Calculated properties

Q: What does vdW-DF3-opt1 give for hexagonal yttrium selenide fluoride (YSeF) (P-6m2)?
A: The volume is 17.9 Å³ per atom.
As measured, YSeF (Pnma) has a volume of 21.28 Å³/atom (diffraction).

Q: What does PET-OMat-S (machine-learned potential) give for trigonal CaP2Zn2 (P-3m1) (under biaxial strain of -1.5% in the (0001) plane)?
A: The volume is 19.0 Å³ per atom.
When unstrained CaP2Zn2 (P-3m1) is measured, the volume is 19.31 Å³/atom (diffraction).

Task: estimate the r²SCAN-L result for cubic Fe3V (Pm-3m) (+0.5% uniaxial strain parallel to [111]) (remark: doubtful).
Answer: volume 11.8 Å³ per atom

Task: estimate the r²SCAN result for rhombohedral As2Na4Zn (R-3m).
Answer: volume 26.7 Å³ per atom

Task: estimate the r²SCAN result for cubic Ba3MgO4 (Pm-3m).
Answer: volume 19.2 Å³ per atom

Q: What does WC give for orthorhombic Al2Lu3O2Y3 (Fmmm)?
A: The volume is 19.8 Å³ per atom.

Q: What does rVV10 give for monoclinic ordered MoS0.5SeTe0.5 (Pm) (under biaxial strain of +1% in the (001) plane)?
A: The volume is 22.3 Å³ per atom.

Q: What does r²SCAN give for monoclinic AlGa3N3P (Pm) (+1.6% uniaxial strain parallel to [100])?
A: The volume is 13.2 Å³ per atom.

Task: estimate the PBEsol result for Hg5S2Se2Te (R3m).
Answer: volume 28.5 Å³ per atom

Task: estimate the mBEEF result for ScZrGa (P4/nmm).
Answer: volume 20.5 Å³ per atom

Task: estimate the r²SCAN result for monoclinic AgF5Fr (C2/m).
Answer: volume 18.6 Å³ per atom

Task: estimate the r²SCAN result for rhombohedral AsBiSc2 (R-3m).
Answer: volume 23.7 Å³ per atom

Task: estimate the r²SCAN+D3(BJ)-ATM result for tetragonal CdNa2S4Sn (I-4).
Answer: volume 26.1 Å³ per atom

Q: What does PET-OMAD-S (machine-learned potential) give for trigonal Ge3S2Se4Sn3 (P-3m1)?
A: The volume is 22.8 Å³ per atom.

Q: What does PBEsol give for rock salt hafnium(III) nitride (+0.8% uniaxial strain parallel to [111])?
A: The volume is 11.4 Å³ per atom.
In experiments on unstrained HfN (Fm-3m), the volume is 11.53 Å³/atom (diffraction).

Q: What does PBEsol give for cubic AuBiCa2 (Fm-3m) (under biaxial strain of -0.75% in the (001) plane)?
A: The volume is 25.9 Å³ per atom.

Q: What does optB88-vdW give for orthorhombic Br3Cs2HgI (Immm)?
A: The volume is 42.7 Å³ per atom.

Task: estimate the LDA result for monoclinic ordered GeS0.5Te0.5 (Cm) (under biaxial strain of +0.5% in the (001) plane).
Answer: volume 22.6 Å³ per atom

Task: estimate the vdW-DF3-opt2 result for cubic Au3S4TiTl (P-43m).
Answer: volume 24.7 Å³ per atom

Q: What does PBEsol give for trigonal Ag3Ga2 (P-3m1)?
A: The volume is 17.7 Å³ per atom.

Task: estimate the r²SCAN result for tetragonal Rh2RuTa (P4/mmm).
Answer: volume 14.4 Å³ per atom

Q: What does PET-OMAD-S (machine-learned potential) give for triclinic Ga3P3Se2Te4 (P-1)?
A: The volume is 22.3 Å³ per atom.

Q: What does SOGGA give for rhombohedral O12Sc6Te (R-3)?
A: The volume is 11.2 Å³ per atom.

Task: estimate the HSE06 result for tetragonal AgCuIn2Te4 (I-4).
Answer: volume 32.3 Å³ per atom

Q: What does PBEsol give for orthorhombic AtH4N (Imm2) (under biaxial strain of -2% in the (001) plane)?
A: The volume is 16.6 Å³ per atom.

Task: estimate the MS1 result for tetragonal C2Fe2La (I4/mmm) (under biaxial strain of +1.5% in the (001) plane).
Answer: volume 12.4 Å³ per atom

Task: estimate the r²SCAN result for tetragonal CoFe2 (I4/mmm) (pressure: 12 GPa).
Answer: volume 10.9 Å³ per atom

Task: estimate the LDA result for monoclinic BrCa2Cl2O2 (C2/m).
Answer: volume 20.0 Å³ per atom

Q: What does HISS give for tetragonal ordered Zr2Ge0.5Si0.5 (I422) (under biaxial strain of -4.5% in the (100) plane)?
A: The volume is 18.3 Å³ per atom.

Q: What does HSE12s give for tetragonal InP4SnTlZn (I-4)?
A: The volume is 24.5 Å³ per atom.

Q: What does AM05 give for orthorhombic ordered SrRu2SiAs0.5P0.5 (Amm2) (-2% uniaxial strain parallel to [010])?
A: The volume is 17.6 Å³ per atom.

Task: estimate the PET-OMAD-S (machine-learned potential) result for rhombohedral ordered Sc0.5Al0.5N (R-3m) (pressure: 10 GPa).
Answer: volume 9.3 Å³ per atom